r2SCAN meta-GGA run on H2 O13 Ti6 (space group C2/m) finished: vibrational entropy (50 K) = 13 J/(mol K)
r2SCAN+rVV10 run on Ag1 C1 N1 O1 (space group P2₁/m) finished: vibrational entropy (50 K) = 24.0 J/(mol K), vibrational entropy (100 K) = 50.8 J/(mol K), vibrational entropy (200 K) = 88.8 J/(mol K), vibrational entropy (298 K) = 115.6 J/(mol K), vibrational entropy (600 K) = 170.4 J/(mol K), vibrational entropy (1000 K) = 215.2 J/(mol K); vs measured: standard entropy 121.3 J/(mol K) (298 K, compiled standard thermodynamic table)
r2SCAN+U run on Y2CrVO8 (space group F222) finished: vibrational entropy (50 K) = 11 J/(mol K)
r2SCAN+U run on O4 Sn1 V1 (space group I4₁md) finished: vibrational entropy (50 K) = 4.2 J/(mol K)
r2SCAN meta-GGA run on Na₃VO₄·3H₂O (space group R3) finished: vibrational entropy (50 K) = 14 J/(mol K)
r2SCAN+U+rVV10 run on Mn3PdO8 (space group R-3m) finished: vibrational entropy (50 K) = 7 J/(mol K)
r2SCAN meta-GGA run on Li3 O4 Ru1 (space group P2/c) finished: vibrational entropy (50 K) = 3.2 J/(mol K)
r2SCAN+rVV10 run on O3 Te1 (space group C2/m) finished: vibrational entropy (50 K) = 5.6 J/(mol K)
r2SCAN meta-GGA run on Ca1 Cu1 O2 (space group Cmcm) finished: vibrational entropy (50 K) = 4.0 J/(mol K)
r2SCAN+rVV10 run on C₁₂H₁₀Cl₂HgN₂O₄ (space group P1̄) finished: vibrational entropy (50 K) = 62 J/(mol K)
r2SCAN meta-GGA run on Cs1 O8 Pt1 S2 (space group P1̄) finished: vibrational entropy (50 K) = 42 J/(mol K), vibrational entropy (100 K) = 98 J/(mol K), vibrational entropy (200 K) = 188 J/(mol K), vibrational entropy (298 K) = 260 J/(mol K), vibrational entropy (600 K) = 422 J/(mol K), vibrational entropy (1000 K) = 562 J/(mol K)
r2SCAN meta-GGA run on Cr2 S4 V1 (space group C2/m) finished: vibrational entropy (50 K) = 6.3 J/(mol K)